Sn2SSe (space group Pmm2) was studied in r2SCAN, where its mean atomic volume equals 26.6 Å³ per atom.

tetragonal Sr2FeNbO6 (space group P4/mmm) (+3% (110) biaxial strain) was studied in MACE-MPA-0 (machine-learned potential), where its mean atomic volume equals 13.7 Å³ per atom.

Within PBEsol, FePdNi6 (space group P4/mmm) (+4.5% biaxial strain in the (001) plane) is found to have a mean atomic volume of 11.4 Å³ per atom.

Within PET-OMat-S (machine-learned potential), monoclinic Li2MnO3 (space group C2/m) (remark: not the ground state) is found to have a mean atomic volume of 12.3 Å³ per atom. Experimentally, Li2MnO3 (C2/c) has a volume of 8.30 Å³/atom (diffraction).

Within MACE-MPA-0 (machine-learned potential), monoclinic V2TaNbO8 (space group C2/m) (uniaxial [100] strain of -1.5%) is found to have a mean atomic volume of 11.5 Å³ per atom.

rhombohedral In5P3As2 (space group R3m) (pressure: 6 GPa) was studied in GFN1-xTB (tight binding), where its mean atomic volume equals 25.0 Å³ per atom.

Within PBE, Ni3S2 (space group R32) is found to have a mean atomic volume of 13.5 Å³ per atom. As measured, it has a volume of 13.60 Å³/atom (diffraction).

monoclinic HfTiMo2Si8 (space group Pm) was studied in r2SCAN, where its mean atomic volume equals 14.7 Å³ per atom.

Within PET-OMat-S (machine-learned potential), NaV2O5 (space group Pmmn) (at 3 GPa) is found to have a mean atomic volume of 12.1 Å³ per atom. Experimentally, NaV2O5 (Pmmn) at ambient pressure has a volume of 12.25 Å³/atom (295 K, diffraction).

Cs2InBiF6 (space group Fm-3m) was studied in PBEsol, where its mean atomic volume equals 22.4 Å³ per atom.

low quartz (SiO2) was studied in rev-vdW-DF2, where its mean atomic volume equals 12.2 Å³ per atom. As measured, it has a volume of 12.56 Å³/atom (diffraction).

chalcopyrite CuGaSe2 (-1.5% (001) biaxial strain) was studied in PET-OMat-S (machine-learned potential), where its mean atomic volume equals 22.3 Å³ per atom. In experiments on unstrained CuGaSe2 (I-42d), the volume is 21.76 Å³/atom (293 K, diffraction).